With DFT-PBE, we obtain for Pt2CdSn in P-6m2 a K_0 of 114 GPa. Calculations on tetragonal NaTaO3 in P4/mbm with GW (G0W0 from PBE) yield a theoretical bandgap energy of 3.52 eV. As measured, NaTaO3 (orthorhombic, Pnma) has a band gap of 4.1 eV (direct). With DFT-PBE, we obtain for Cs4Sb3P3 in Cm an electron effective mass of 0.69 m_0. Calculations on orthorhombic FeB4 with r2SCAN+rVV10 (remark: doubtful: it includes the strain energy of another functional's geometry) yield a ΔH_f of -0.10 eV per atom. Calculations on the (11-20) surface of GaAl3O6 in R-3 (9.8 Å film) with DFT-HSE06 yield a theoretical minimum direct band gap of 5.217 eV. Measurements on GaAl3O6 (alloy, R-3c) find a band gap of 7.88 eV (film, XPS energy-loss onset). Calculations on a (1 1 0) slab of LiZnN in F-43m (8.6 Å thick film) with DFT-PBEsol yield a mean nearest-neighbour (NN) spacing of 2.054 angstrom, a film thickness t from the outermost nuclear positions of 7.526 angstrom and a shortest interatomic distance of 1.975 angstrom. With PBE+D3(BJ), we obtain for MgCdPbO4 in Imma a theoretical bandgap energy of 0.00 eV. With DFT-PBEsol, we obtain for the neutral point defect V_Sn (site 2 of 2) in EuSn3 in P4/mmm (periodic cell with 32 atoms) a N(E) within ~0.4 eV of E_F of 1.205 states/eV per atom, an electron spin polarization in an energy window around E_F of 7.42 %, a cell spin magnetic moment of 0.243 μB and a max. atomic spin moment m_s of 6.731 μB. Calculations on the (11-20) surface of HfMoN2 in P-6m2 (3.6 Å film) with DFT-r2SCAN yield a theoretical bandgap energy of 0.00 eV. Calculations on a (0 1 0) slab of RbBSe3 in P2_1/c (6.1 Å thick film) with DFT-PBE yield an electron affinity χ of 1.90 eV. With AM05, we obtain for Pd2SiGe in Pmc21 (remark: doubtful: it includes the strain energy of another functional's geometry) an excess enthalpy over a mechanical mixture of Pnma PdSi and Pnma PdGe of 15.28 meV/atom. With DFT-PBEsol, we obtain for the neutral point defect V_Hf (site 2 of 2) in Hf2GeSiO8 in I-4 (periodic cell with 24 atoms) a theoretical width of the largest electronic gap close to E_F of 3.793 eV and a theoretical energy gap between occupied and unoccupied states of 0.000 eV. Calculations on zinc-blende ScN in F-43m with mBJ yield a theoretical width of the largest electronic gap close to E_F of 3.620 eV and a theoretical energy gap between occupied and unoccupied states of 3.620 eV. Experiment gives ScN (Fm-3m) a band gap of 0.9 eV. With DFT-PBE, we obtain for D022 VNi3 a lattice parameter a of 3.529 angstrom, a c-axis length of 7.214 angstrom, a mass density of 8.391 g/cm3, a mean nearest-neighbour (NN) spacing of 2.496 angstrom and a shortest interatomic distance of 2.496 angstrom. In the lab, it shows a = 3.522, c = 7.184 Å (diffraction). With DFT (LDA), we obtain for a (0 0 1) slab of fcc Ag (10.1 Å thick film) a N(E) within ~0.2 eV of E_F of 0.260 states/eV per atom. Calculations on the neutral point defect V_Ag in ReAg2Cl6 in R-3 (periodic cell with 36 atoms) with DFT-PBEsol yield a cell spin magnetic moment of 11 μB and a max. atomic spin moment m_s of 2.210 μB.